CaIr2Ge2 (space group Fmmm) / r²SCAN / density of states within about 0.4 eV of the Fermi level 0.274 states/eV per atom / highest zone-centre vibration of the computed cell 276.9 cm⁻¹
cubic Ti₄IrRh₃Sb₄ (space group P-43m) / PET-OMAD-S (machine-learned potential) / volume 19 Å³ per atom
hexagonal Hf₄AuC₂As (space group P-6m2) / PET-OMat-S (machine-learned potential) / bulk modulus 163 GPa
PtNi2Co3 (space group P4/mmm) / MACE-MPA-0 (machine-learned potential) / volume 12 Å³ per atom
rhombohedral MgScCoNi₃ (space group R3m) / GGA-PBEsol / magnetic moment 0.2 μB per atom
orthorhombic Ru₄NiPdAl₄ (space group Amm2), under uniaxial strain of -0.5% in the [001] direction / GGA-PBEsol / longest distance from Al to its first shell of neighbours 2.564 Å / mean transverse strain 0.200 %
hexagonal TiCuAg (space group P6₃/mmc) / EAM (force field) / shear modulus (Hill average) 27.46 GPa / Young's modulus (Hill average) 76.11 GPa / highest zone-centre vibration of the computed cell 310.0 cm⁻¹ / energy of mixing from TiCu2 and TiAg2 in the P6/mmm structure 28.21 meV/atom / Poisson's ratio (Hill average) 0.386 / longitudinal speed of sound in a polycrystal 4.430 km/s
Y3Zn2Si (space group P4/mmm) / rev-vdW-DF2 (remark: doubtful: it includes the strain energy of another functional's geometry) / formation energy -0.5 eV per atom
BaSiF6 (space group Fm-3m) / GGA-PBEsol / Poisson's ratio (Hill average) 0.342
tetragonal NaCuInGaTe₄ (space group I-4) / vdW-DF-cx / electron effective mass 0.07 electron masses
tetragonal BeZnTe₂ (space group I-42d) / GGA-PBEsol / bulk modulus 55 GPa
LiZn2AlO4 (space group I-42m) / GGA-PBEsol / electron effective mass 0.32 electron masses
orthorhombic ferric vanadate (FeVO₄) (space group F222) / r2SCAN+rVV10 / volume 11 Å³ per atom; vs expt.: FeVO4 (Cmcm): volume = 11.86 Å³/atom (diffraction)
trigonal HfNb₂RuN₄ (space group P3m1) / HSE / computed band gap 0.0 eV
tetragonal BeCu₂ (space group I4/mmm) / r²SCAN (remark: doubtful) / mean Fermi velocity 10.24 10⁵ m/s
tetragonal WCu₆Sn (space group P4/mmm) / GGA-PBEsol / density of states within about 0.2 eV of the Fermi level 0.360 states/eV per atom / shear modulus (Hill average) 39.11 GPa / Young's modulus (Hill average) 108.6 GPa / elastic constant C11 261.5 GPa / elastic constant C12 59.40 GPa / elastic constant C13 163.3 GPa